Calculations on Sr<sub>2</sub>PdSi<sub>3</sub> (strontium palladium silicide) [Fmmm, orthorhombic] with r²SCAN yield a nearest-neighbour Si–Si distance of 2.38 Å, a distance between the nearest palladium and silicon atoms of 2.41 Å and a distance between the nearest strontium and palladium atoms of 3.32 Å.
With HSE, we obtain for RbAg3ZrSe4 [P-43m] a calculated E<sub>gap</sub> of 2.11 eV.
Calculations on the Ta-Mn-Co compound Ta<sub>4</sub>MnCo [I422, tetragonal] with r²SCAN yield a size of the Mn NMR quadrupolar coupling C<sub>Q</sub> of 9.03 MHz, a highest ν<sub>NQR</sub>(Mn) of 2.71 MHz, a principal EFG component V<sub>zz</sub> at the Co site of 1.02 ×10²¹ V/m², an asymmetry parameter η of the Co EFG tensor of 0.00, a size of the Co NMR quadrupolar coupling C<sub>Q</sub> of 10.4 MHz and a highest ν<sub>NQR</sub>(Co) of 2.23 MHz.
With r²SCAN, we obtain for ordered Na<sub>0.75</sub>Li<sub>0.25</sub>AgCl<sub>2</sub> [R-3m, rhombohedral] an electron DOS effective mass of 0.39 mₑ, a conduction band effective density of states N<sub>c</sub> at room temperature of 6e+18 cm⁻³, a ΔE to next CB of 1.39 eV, an effective hole mass of 2.8 mₑ, a hole density-of-states effective mass of 6.9 mₑ and an effective density of states in the valence band at room temperature of 4.6e+20 cm⁻³.
Calculations on FrK<sub>4</sub>H<sub>5</sub> (francium potassium hydride) [C2/m, monoclinic] with r2SCAN+rVV10 yield a splitting of the top two valence bands of 0.23 eV.
With r²SCAN, we obtain for Na<sub>3</sub>Eu(CO<sub>3</sub>)<sub>3</sub> [Ama2, orthorhombic] a mean Na Bader volume of 8.3 Å^3, a mean Eu Bader volume of 14.6 Å^3, a mean C Bader volume of 3.3 Å^3 and a mean O Bader volume of 15.4 Å^3.
With r²SCAN, we obtain for silicon dioxide [C2/m, monoclinic] a second-order elastic constant C<sub>46</sub> of 0.1 GPa.
Calculations on Cs<sub>6</sub>Au<sub>2</sub>I<sub>2</sub>Br [C2/m, monoclinic] with r2SCAN+rVV10 yield a formation energy of -1.07 eV/atom.
Calculations on K<sub>2</sub>ZrNb<sub>6</sub>Cl<sub>18</sub> (potassium zirconium niobium chloride) [R-3, rhombohedral] with r²SCAN yield a local magnetic moment on Zr of 0.50 μ_B.
With r²SCAN, we obtain for the Co-Pt-Ga compound Co<sub>4</sub>PtGa<sub>5</sub> [P4/mmm, tetragonal] a formation energy of -0.24 eV/atom.
With r²SCAN, we obtain for MgZn2-type ThTc<sub>2</sub> a spectral width of the hyperbolic regime of 0.00 eV and a mean imaginary dielectric constant ε₂ due to interband transitions at wavelengths of 800 to 2500 nm of 70.
With r²SCAN, we obtain for Ni<sub>14</sub>CuAs (nickel copper arsenide) [Amm2, orthorhombic] a cell volume per atom of 10.8 Å³ per atom.
Calculations on ordered Sr<sub>0.5</sub>Ca<sub>0.5</sub>Ni<sub>2</sub>Si [P-6m2, hexagonal] with r²SCAN yield a density of states at the Fermi energy of 0.56 per eV per atom.
Calculations on BaPdPtAs2 [I4/mmm] with HSE yield a calculated E<sub>gap</sub> of 0.00 eV.
With r²SCAN, we obtain for the Hf-Nb-Ir compound Hf<sub>4</sub>NbIr<sub>3</sub> [I4/mmm, tetragonal] a modulus of elasticity in shear of 76.6 GPa, a Young's modulus of elasticity of 204 GPa, a Poisson ratio (ν) of 0.33, a crystal density of 16.3 g/cm³, a bulk modulus of 201 GPa and a universal anisotropy factor A<sub>U</sub> of 0.10.
Calculations on NbRuAu [Cmcm] with r²SCAN yield a distance between the nearest niobium and ruthenium atoms of 2.69 Å and a nearest-neighbour Au–Au distance of 2.76 Å.
Calculations on Cs<sub>2</sub>Pd(CO<sub>3</sub>)<sub>2</sub> [C2/m, monoclinic] with r²SCAN yield an electron effective mass along b of 0.34 mₑ.
Experimentally, Ni0.5Mn0.5Al (alloy, Pm-3m) has a saturation moment per atom of 0.385 μB (4 K, vibrating sample magnetometry). Calculations on the Mn-Ni-Al compound MnNiAl<sub>2</sub> [P4/mmm, tetragonal] with r²SCAN yield a magnetic moment per atom of 0.71 μ_B/atom.
Calculations on the Mn-Rh-Pt compound Mn<sub>2</sub>RhPt [I4/mmm, tetragonal] with r²SCAN yield a calculated band gap in the presence of spin-orbit coupling of 0.00 eV.
With r²SCAN, we obtain for La<sub>2</sub>PtCuAs<sub>2</sub>O<sub>2</sub> [P-4m2, tetragonal] a lightness (L*) of 59, a CIE a* of -9, a CIELAB yellow-blue coordinate b* of -13 and a chroma in the CIE L*a*b* colour space of 15.
Calculations on NaFeIn<sub>2</sub>F<sub>6</sub> (sodium iron indium fluoride) [Fm-3m, cubic] with HSE yield a calculated min. direct gap of 2.95 eV.
With r²SCAN, we obtain for TiIrP (titanium iridium phosphide) [P2<sub>1</sub>/m, monoclinic] a distance between the nearest iridium and phosphorus atoms of 2.29 Å and a distance between the nearest titanium and phosphorus atoms of 2.51 Å.
Calculations on CsBeVO4 [Pnma] with r²SCAN yield a cell volume per atom of 15.8 Å³ per atom.
Calculations on InIrO4 [I41md] with r²SCAN yield an optical absorption per unit volume of a small spherical particle in water between 400 and 700 nm of 15 μm²/μm³ and an optical absorption per unit volume of a small spherical particle in water between 700 and 1350 nm of 11 μm²/μm³.
Calculations on CaIrInSn [Amm2] with HSE yield a calculated E<sub>gap</sub> of 0.00 eV.
Calculations on Sr2Pd2Ge3 [Cmcm] with r²SCAN yield a real part of the dielectric function at 633 nm of 3.5 and an imaginary relative permittivity (2nk) at 633 nm of 11.
With r2SCAN+rVV10, we obtain for antimony arsenide [R3m, rhombohedral] a plasma energy of 2.17 eV, an rms band velocity at the Fermi level of 7.45 ×10⁵ m/s, an electrical resistivity times electron MFP of 81.3 ×10⁻¹⁶ Ω m², a minimum plasma frequency of 2.12 eV, a largest principal value of ω<sub>p</sub> of 2.26 eV and a best-axis ρλ of 72.9 ×10⁻¹⁶ Ω m².
Calculations on Sr2Au3Ga2 [Cmcm] with r²SCAN yield an electron occupation of the 5d subshell per gold atom of 9.7, a mean energy of the filled gold 5d states measured from the Fermi level of -4.92 eV, an electron occupation of the 4s subshell per gallium atom of 1.4, a mean energy of the filled gallium 4s states measured from the Fermi level of -6.15 eV, an electron occupation of the 4p subshell per gallium atom of 2.5 and a mean energy of the filled gallium 4p states measured from the Fermi level of -3.01 eV.
With r2SCAN+U, we obtain for W2O2(PO4)(P2O7) [P-1] a hole effective mass along [100] of 2.7 mₑ.
With r²SCAN, we obtain for the Zr-Ni-Sn compound Zr<sub>2</sub>Ni<sub>3</sub>Sn<sub>2</sub> [R3m, rhombohedral] an electron occupation of the 4d subshell per zirconium atom of 3.2, a mean energy of the filled zirconium 4d states measured from the Fermi level of -2.69 eV, an electron occupation of the 3d subshell per nickel atom of 8.9, a mean energy of the filled nickel 3d states measured from the Fermi level of -2.13 eV, an electron occupation of the 5s subshell per tin atom of 1.3 and a mean energy of the filled tin 5s states measured from the Fermi level of -8.48 eV.
With r²SCAN, we obtain for the La-Ni-Zn compound La<sub>5</sub>NiZn<sub>4</sub> [P4/mmm, tetragonal] a principal EFG component V<sub>zz</sub> at the Ni site of -0.67 ×10²¹ V/m², an asymmetry parameter η of the Ni EFG tensor of 0.00, a size of the Ni NMR quadrupolar coupling C<sub>Q</sub> of 2.63 MHz and a highest ν<sub>NQR</sub>(Ni) of 1.32 MHz.
Calculations on Heusler Ni<sub>2</sub>NbGa with r²SCAN yield a density of states at the Fermi energy of 0.52 per eV per atom.